DFT results

formula; symmetry; system; method; remark; result; experimental value
AlCuInZr; Pmmm; -; HSE12s; -; volume 18.0 Å³/atom; -
Ni5V; P4/mmm; -; GGA-PBEsol; -; bulk modulus 228 GPa; -
Ni2PtSi4; R-3m; at 3 GPa; r²SCAN; -; volume 13.3 Å³/atom; -
AuCuMgTi; F-43m; -; DFT-LDA; -; "density of states within about 0.2 eV of the Fermi level 0.578 states/eV per atom; mean Fermi velocity 3.591 10⁵ m/s"; -
B3NP2; Imm2; uniaxial strain ∥ [010]: +1.5%; GGA-PBEsol; -; "energy relative to the unstrained cell 3.068 meV/atom; uniaxial stress, positive in tension 6.894 GPa"; -
Br3SrTl; R3c; -; DFT-LDA; -; hole mass (harmonic mean over directions) 1.739 m_e; -
ordered PbBrI0.75Cl0.25; Cm; -; HSE; doubtful; hole mass (harmonic mean over directions) 1.590 m_e; -
LiTi; P4/nmm; -; PET-MAD-S 1.6 (machine-learned potential); without LO-TO splitting; top optical phonon 331 cm-1; -
Cl2K4O; I4/mmm; -; N12; -; lowest optical phonon at the zone centre (negative if imaginary) 40.04 cm⁻¹; -
BrClH2O2SnSr; Cm; -; r²SCAN; -; volume 18.4 Å³/atom; -
m-O2Zr; -; -; G0W0+BSE; -; refractive index at 589 nm with excitons 2.262; refractive index 2.19 (baddeleyite, at 589 nm, single value)
CuAuAl2O4; P-6m2; 1 + 1 superlattice; GAM; -; elastic Debye temperature 466.3 K; -
ordered In0.25Ga0.5Al0.25P; R3m; -; r²SCAN; doubtful; lattice thermal conductivity along the c axis at 300 K 21.30 W/(m K); -
ordered Cs0.25K0.25Rb0.5MgBi; I4mm; -; HSE; -; volume 36.4 Å³/atom; -
MnCo5As; P4/mmm; -; HSE; doubtful; energy of formation -0.08 eV/atom; -
InMgSc2; Fm-3m; -; DFT-LDA; -; "density of states within about 0.2 eV of the Fermi level 0.889 states/eV per atom; mean Fermi velocity 2.284 10⁵ m/s"; -
ordered Hf0.5Zr0.5O2; P-4m2; -; GGA-PBEsol; doubtful: two programs disagree under PBEsol; "mean lattice thermal conductivity at 300 K 4.100 W/(m K); lattice thermal conductivity across the c axis at 300 K 4.466 W/(m K); mean lattice thermal conductivity at 300 K with a single isotope of each element 4.105 W/(m K)"; -
RbAg3Te2; P-3m1; -; r²SCAN; -; volume 36.6 Å³/atom; RbAg3Te2 (C2/m): volume 28.47 Å³/atom (diffraction)
Na2TiTeO6; Fm-3m; -; DFT-LDA; -; mean electron mass 0.45 m_e; -
La2NO3Pt2; Fmmm; -; HSE; -; elastic Debye temperature 326.7 K; -
AgCaSe4SrY; P2/m; (001)-plane biaxial strain: +1.6%, cell clamped out of plane; r²SCAN; -; "energy relative to the unstrained cell 5.268 meV/atom; mean in-plane stress, positive in tension 1.937 GPa"; -
AuBa2Sb; P4/mmm; -; vdW-DF3-opt1; -; energy of formation -0.93 eV/atom; -
SrAuCuSi2; I-4m2; -; r2SCAN+SOC; -; density of states within about 0.2 eV of the Fermi level 0.300 states/eV per atom; -
rock-salt MgSe; Fm-3m; -3% biaxial strain in the (001) plane, other dimensions held; HSE; -; computed band gap 2.62 eV; unstrained MgSe (zincblende, F-43m): band gap 4.0 eV
AuBaTe3Y; P21/m; -; PET-OMAD-S (machine-learned potential); -; energy of formation -1.22 eV/atom; -
AsIrTe; Pmn21; -; GGA-PBEsol; -; lowest optical phonon at the zone centre (negative if imaginary) 95.56 cm⁻¹; -
ordered Sn0.25Ge0.25Si0.5O2; Cmmm; -; SCAN; -; volume 9.2 Å³/atom; -
Si5Ti3; P-62m; -; HSE; -; volume 14.1 Å³/atom; -
RuTi2; P-3m1; -; MACE-MPA-0 (machine-learned potential); -; volume 15.1 Å³/atom; -
IrNiP2Y; I-4m2; -; GGA-PBEsol; -; "density of states within about 0.2 eV of the Fermi level 0.632 states/eV per atom; shear modulus (Hill average) 48.14 GPa; Young's modulus (Hill average) 132.1 GPa; elastic constant C11 257.4 GPa; elastic constant C12 91.48 GPa; elastic constant C13 147.1 GPa"; -
RhSn2; Fm-3m; -; N12; -; lowest optical phonon at the zone centre (negative if imaginary) 146.4 cm⁻¹; -
Cl6KNaZr; I-4; -; PBE0; -; computed band gap 5.67 eV; -